Computed values

formula & space group & expt. & functional & remark & result \\
\hline
niobium bromide (NbBr$_{5}$) & P-1 & - & AM05 & it relaxed far from the starting structure & calculated E$_{g}$^dir 1.80 eV \\
chalcopyrite FeAgSe$_{2}$ & - & - & BEEF-vdW & in its own antiferromagnetic order & magnetic moment 0.00 μB/atom \\
crocoite (CrPbO$_{4}$) & - & - & r2SCAN0 & - & G$_{iso}$ 21.7 GPa; effective isotropic Young modulus Y 56.2 GPa; isotropic Poisson's ratio 0.295; C$_{11}$ 106 GPa; C$_{12}$ 20.1 GPa; C$_{13}$ 27.3 GPa \\
cerium boride (CeB$_{4}$) & P4/mbm & a = 7.205, c = 4.091 Å (tetragonal) & AM05 & - & unit cell dimension a 7.123 angstrom; cell length c 4.037 angstrom \\
RhPb & P6/mmm & volume 20.61 Å³/atom (diffraction) & r2SCAN+rVV10 & - & cell volume per atom 20.7 Å³/atom \\
zinc-blende CdTe & F-43m & volume 34.01 Å³/atom (diffraction) & RPBE & - & cell volume per atom 37.9 Å³/atom \\
ilmenite-type TiMgO$_{3}$ & - & - & HSEsol & - & ion-clamped dielectric constant 4.13 \\
GdNi intermetallic & Cmcm & saturation moment per atom 3.7 μB (bulk magnetization) & BLYP & in its own antiferromagnetic order & magnetic moment 0.00 μB/atom \\
orthorhombic perovskite ZrCaO$_{3}$ & - & Young's modulus 180 GPa (ceramic) & SCAN & - & G$_{iso}$ 95.7 GPa; effective isotropic Young modulus Y 241 GPa; isotropic Poisson's ratio 0.259; C$_{11}$ 319 GPa; C$_{12}$ 92.3 GPa; C$_{13}$ 123 GPa \\
γ-CsPbI3 & Pnma & volume 44.39 Å³/atom (293 K, diffraction) & r2SCAN+rVV10 & - & cell volume per atom 46.7 Å³/atom \\
uranium arsenide (UAs$_{2}$) & P4/nmm & formation enthalpy -251 kJ/mol, or -0.8671 eV/atom (298 K) & vdW-DF-cx & - & E$_{f}$ -0.66 eV atom⁻¹ \\
cesium copper chloride (Cs$_{2}$CuCl$_{4}$) & Pnma & - & GGA-PBEsol & - & m$_{spin}$(Cu) 0.48 μ_B \\
iridium silicide (IrSi$_{3}$) & P6$_{3}$mc & volume 13.57 Å³/atom (diffraction) & HSE06 & - & cell volume per atom 15.3 Å³/atom \\
LuAu$_{2}$ intermetallic & I4/mmm & - & revPBE+D3 & - & E$_{f}$ -0.85 eV atom⁻¹ \\
CeNaP$_{2}$Se$_{6}$ & P2$_{1}$/c & - & rVV10 & - & m$_{spin}$(Ce) 0.99 μ_B \\
Hf$_{2}$Au intermetallic & I4/mmm & a = 3.231, c = 11.606 Å (C11b) & vdW-DF-cx & - & unit cell dimension a 3.210 angstrom; cell length c 11.542 angstrom \\
rock-salt RbF & Fm-3m & zone-centre TO phonon 154 cm⁻¹ (table mostly at 300 K) & optB88-vdW & - & Γ-point TO mode frequency 162 cm^-1 \\
L12 Mn3Ir & Pm-3m & ordered moment 2.6 μB (L12 (AuCu3 type), for Mn) & RPBE & - & m$_{spin}$(Mn) 2.94 μ_B \\
cotunnite (PbCl2) & Pnma & formation enthalpy -1.241 eV/atom (C23, 298 K) & revTPSS & - & E$_{f}$ -1.17 eV atom⁻¹ \\
monoclinic MnBiO$_{3}$ & C2/c & - & rVV10 & the same as without the splitting, since it is a metal in rVV10 & highest Γ-point phonon frequency including LO-TO splitting 506 cm^-1 \\
marokite (Mn$_{2}$CaO$_{4}$) & - & - & BLYP & - & compressional wave velocity v$_{p}$ 5.02 km s⁻¹; transverse elastic wave velocity 3.25 km s⁻¹; T$_{Debye}$ 438 K \\
cerium osmium phosphide (CeOs$_{4}$P$_{12}$) & Im-3 & - & OFR2 & - & magnetic moment 0.00 μB/atom \\
diopside (MgCaSi$_{2}$O$_{6}$) & - & - & r²SCAN & - & C$_{33}$ 281 GPa; C$_{44}$ 82.9 GPa; C$_{66}$ 76.6 GPa \\
barium dysprosium copper oxide (BaDy$_{2}$CuO$_{5}$) & Pnma & - & r2SCAN0 & 4f levels left out & calculated E$_{g}$^dir 5.26 eV \\
melilite-type CdSr$_{2}$Ge$_{2}$OS$_{6}$ & - & a = 9.592 Å (tetragonal) & HSE06 & - & unit cell dimension a 9.685 angstrom; cell length c 6.251 angstrom \\
Pd$_{2}$Al intermetallic & Pnma & - & LDA & - & unit cell dimension a 5.340 angstrom; cell length b 4.021 angstrom; cell length c 7.692 angstrom \\
Magnéli phase W$_{18}$O$_{49}$ & - & formation enthalpy -13800 kJ/mol (monoclinic) & GGA-PBE & - & E$_{f}$ -2.15 eV atom⁻¹ \\
infinite-layer NiLaO$_{2}$ & - & - & MS2 & - & E$_{f}$ -2.32 eV atom⁻¹ \\
Ba(IO$_{3}$)$_{2}$·H$_{2}$O & C2/c & - & HSE06 & - & calculated E$_{g}$^dir 5.39 eV \\
Li2O & Fm-3m & a = 4.619 Å (antifluorite) & LAK & - & unit cell dimension a 4.597 angstrom \\
Ti$_{2}$Na$_{2}$As$_{2}$O & I4/mmm & - & GGA-PBEsol & in its own antiferromagnetic order & magnetic moment 0.00 μB/atom \\
yttrium chromium oxide (YCrO$_{4}$) & I4$_{1}$/amd & - & PBE0 & - & G$_{iso}$ 51.6 GPa; effective isotropic Young modulus Y 137 GPa; isotropic Poisson's ratio 0.330; C$_{11}$ 221 GPa; C$_{12}$ 57.5 GPa; C$_{13}$ 89.4 GPa \\